DFT results

crystal & space group & theory & cell volume per atom [A^3/atom] & measured \\
\hline
Zr4PtCd & P4/mmm & DFT-r2SCAN & 21 & - \\
La2RuH4 & I4/mmm & DFT-r2SCAN & 14 & - \\
LiMgIn & I4mm & DFT-PBEsol & 20 & - \\
ThBi & Pm-3m & DFT-r2SCAN & 31 & - \\
Pt2ZnGe3 & P-4m2 & DFT-r2SCAN & 18 & - \\
Bi2Ti2PoS4 & P-6m2 & r2SCAN+D4 & 24 & - \\
Sn7P4Br4 & C2/m & DFT-r2SCAN & 31 & - \\
Li3Ni5FeO9 & Imm2 & r2SCAN+U & 9 & - \\
Ti2AlB2 & R-3m & r2SCAN+rVV10 & 12 & - \\
LiZrCuP2 & P3m1 & DFT-PBE & 16 & - \\
Na2Ti2Sb2O & I4/mmm & r2SCAN+rVV10 & 20 & volume = 20.40 Å³/atom (diffraction) \\
Rb2SnBr6 & P-3m1 & r2SCAN+rVV10 & 33 & - \\
YCl3 & P6_3/m & DFT-r2SCAN & 24 & YCl3 (C2/m): volume = 31.05 Å³/atom (diffraction) \\
NaAl5Ge & P4/nmm & r2SCAN+rVV10 & 18 & - \\
BaOs2As2 & I4/mmm & DFT (LDA) & 20 & - \\
HoSI & Pmmn & vdW-DF-cx & 33 & - \\
YPtIn2 & Cmcm & DFT-r2SCAN & 22 & - \\
YCoC2 & Amm2 & DFT-r2SCAN & 12 & - \\
Zr11NbSbTe3 & P1 & DFT-r2SCAN & 23 & - \\
NaAuTe & Pmma & DFT-r2SCAN & 30 & NaAuTe (P63/mmc): volume = 25.54 Å³/atom (diffraction) \\
BaCr2As2 & I4/mmm & DFT-r2SCAN & 23 & - \\
PdAg2S & Cmcm & DFT-r2SCAN & 17 & - \\
CaPtP & P6_3/mmc & DFT-r2SCAN & 20 & - \\
ThPdBi & P-62m & r2SCAN+rVV10 & 25 & - \\
ThPd2Be2 & I4/mmm & DFT-PBEsol & 15 & - \\
BaNb2O3N2 & C2/m & r2SCAN+rVV10 & 14 & - \\
AuSeBr & P21/c & rev-vdW-DF2 & 28 & AuSeBr (Pnma): volume = 25.44 Å³/atom (diffraction) \\
KLiIn2Sb2 & P3m1 & DFT-r2SCAN & 31 & - \\
Cs3BeH5 & I4/mcm & r2SCAN+rVV10 & 21 & - \\
Ba2Rh3Ir2B4 & Fmmm & DFT-r2SCAN & 15 & - \\
ScTiN & P3m1 & DFT-r2SCAN & 14 & - \\
Zr5Ge3C & P6_3/mcm & DFT-r2SCAN & 18 & - \\